Calculated properties

[SevenNet-0 (machine-learned potential)] Pb6ZnSnSe3Te5 (Amm2): formation energy = -0.43 eV/atom
[PET-OMat-S (machine-learned potential)] Mg2SnGeN4 (Pc): formation energy = -0.50 eV/atom
[SevenNet-0 (machine-learned potential)] cobalt zirconium silicide (Co2ZrSi2) (I4/mmm): formation energy = -0.83 eV/atom
[PBE] yttrium indium phosphide (YInP2) (R-3m): formation energy = -0.72 eV/atom
[MACE-MPA-0 (machine-learned potential)] Mg2SnSiN4 (I-4): formation energy = -0.78 eV/atom
[PBEsol] TaNbCN (Imm2) (remark: doubtful: it includes the strain energy of another functional's geometry): formation energy = -0.95 eV/atom
[PBE] Zn2SnGeO6 (R3): formation energy = -1.51 eV/atom
[PBE] wurtzite GaP (P63mc) (remark: doubtful: it includes the strain energy of another functional's geometry): formation energy = -0.37 eV/atom; vs lab value: GaP (F-43m): formation enthalpy = -103 kJ/mol (from red phosphorus, at 298 K, by solution calorimetry in liquid tin)